First-principles data

Task: estimate the DFT-PBEsol result for hexagonal ordered Cu5Al0.5In0.5 (space group #189) (periodic 1/1 multilayer).
Answer: E_f -0.1 eV per atom

Q: What does DFT-r2SCAN give for orthorhombic HfZr2Rh3 (space group #71)?
A: The E_f is -0.9 eV per atom.

Q: What does DFT-r2SCAN give for VCoSi2 (space group P4/nmm)?
A: The E_f is -0.4 eV per atom.

Task: estimate the OFR2 result for A15 vanadium-gallium (space group #223) (remark: doubtful: it includes the strain energy of another functional's geometry).
Answer: E_f -0.2 eV per atom

Task: estimate the r2SCAN+SOC result for TaNb2In (space group P2/m) (1 + 1 superlattice) (remark: doubtful: it includes the strain energy of another functional's geometry).
Answer: E_f 0.2 eV per atom

Task: estimate the SevenNet-l3i5 (machine-learned potential) result for tetragonal HgGeBiSb (space group #81) (periodic 2/2 multilayer).
Answer: E_f 0.1 eV per atom

Task: estimate the DFT-PBEsol result for tetragonal W2RhAg (space group #123).
Answer: E_f 0.3 eV per atom

Q: What does DFT-PBEsol give for Cu3Ni3Li2 (space group R-3m) (2 + 2 superlattice)?
A: The E_f is 0.0 eV per atom.

Task: estimate the DFT (LDA) result for Pb3SnSe2Te2 (space group Cm) (remark: doubtful: it includes the strain energy of another functional's geometry).
Answer: E_f -0.4 eV per atom

As measured, RhGa (Pm-3m) has a formation enthalpy of -146.4 kJ/mol (powder, high-temperature direct synthesis calorimetry).
Task: estimate the RPA@r2SCAN result for B2 RhGa (space group #221).
Answer: E_f -0.7 eV per atom

Q: What does DFT-PBEsol give for Pd2AlSn (space group Pmc21) (1 + 1 superlattice)?
A: The E_f is -0.6 eV per atom.

Task: estimate the DFT-PBEsol result for tetragonal HfMn2P2 (space group #139).
Answer: E_f -0.9 eV per atom

Q: What does r2SCAN+rVV10 give for Ti3Pb (space group Pm-3n) (remark: doubtful: the cells may be in different spin or electronic states, so their differences needn't come from the stated change)?
A: The E_f is -0.2 eV per atom.

Task: estimate the DFT-r2SCAN result for monoclinic ordered Pd2Al1.5Ga1.5 (space group #13) (periodic 2/2 multilayer).
Answer: E_f -0.7 eV per atom

Q: What does SCAN+rVV10 give for orthorhombic Ba2ZrNbO6 (space group #51) (periodic 2/2 multilayer)?
A: The E_f is -3.5 eV per atom.

Q: What does PET-MAD-S 1.6 (machine-learned potential) give for cubic Y3ZnN (space group #221)?
A: The E_f is -0.9 eV per atom.